Computed values

According to DFT-r2SCAN, ThCo₃ (space group R3̄m) has a density of 11.21 g/cm³, an energy above competing phases of 54 meV/atom, a cohesive energy of 5.07 eV/atom and a states at Fermi level of 0.81 per eV per atom.
According to DFT-r2SCAN, ThFeP (space group I41md) (remark: the magnetic order is undecided) has a magnetic moment of 0.00 μB/atom.
At the DFT-r2SCAN level, Ca2Al2O5 (space group Ima2) shows a calculated least direct gap of 4.34 eV.
At the PBE0 level, trigonal Rb₂GeF₆ shows a calculated least direct gap of 9.33 eV, a density of 4.01 g/cm³ and an energy above competing phases of 7 meV/atom.
According to DFT-r2SCAN, Cs₂NiAs₂ (space group Cmcm) (temperature: 600, doping: 20) has a complexity factor with 10²⁰ holes per cm³ at 600 K of 0.5, a peak power factor with holes at 600 K for 10 fs of 10.8 μW/(cm K²), a peak power factor with holes at 600 K for 10 fs along the best axis of 31.8 μW/(cm K²) and a ratio of the best axis's peak power factor with holes at 600 K to the worst axis's at that doping of 189.8.
According to DFT-HSE06, T′-phase Pr₂CuO₄ (remark: 4f levels left out) has a calculated least direct gap of 2.67 eV.
At the DFT-HSE06 level, K₅As₂O₄(N₃)₃ (space group P1) shows a calculated least direct gap of 5.14 eV.
At the DFT-r2SCAN level, AgCdF₅ (space group C2/c) (spin-paired calculation) shows a density of 4.64 g/cm³.
According to DFT-HSE06, RbFeMo₂O₈ (space group P3̄m1) has a largest atomic moment of 4.09 μB and a magnetisation of 0.00 T. In experiments on RbFeMo2O8 (P-3), the ordered moment is 3.9 μB (for Fe, 2 K, neutron diffraction).
According to r²SCAN+rVV10, Fe₂Se₃S (space group P2₁) has a bulk modulus of 136 GPa.
According to DFT-HSE06, RbBaF₃ (space group R3c) has a volume of 23.9 Å³/atom.
At the DD-r²SCANH with spin-orbit coupling level, TiBAsO₆ (space group P1) shows an excess of the least direct gap over the band gap by DD-r2SCANH of 0.23 eV.
According to DFT-r2SCAN, LaAlGe (space group P6̄m2) has a volume of 23.7 Å³/atom. In the lab, LaAlGe (I41md) shows a volume of 23.23 Å³/atom (diffraction).
According to DFT-r2SCAN, Mn₅AlGe₂B (space group Cmcm) has a magnetic moment of 1.52 μB/atom.
According to r²SCAN+D4, CuAu₃I₄ (space group C2/m) has a volume of 32.0 Å³/atom.
At the DFT-HSE06 level, BaSc₂OF₆ (space group P4/mbm) shows a calculated band gap of 5.68 eV.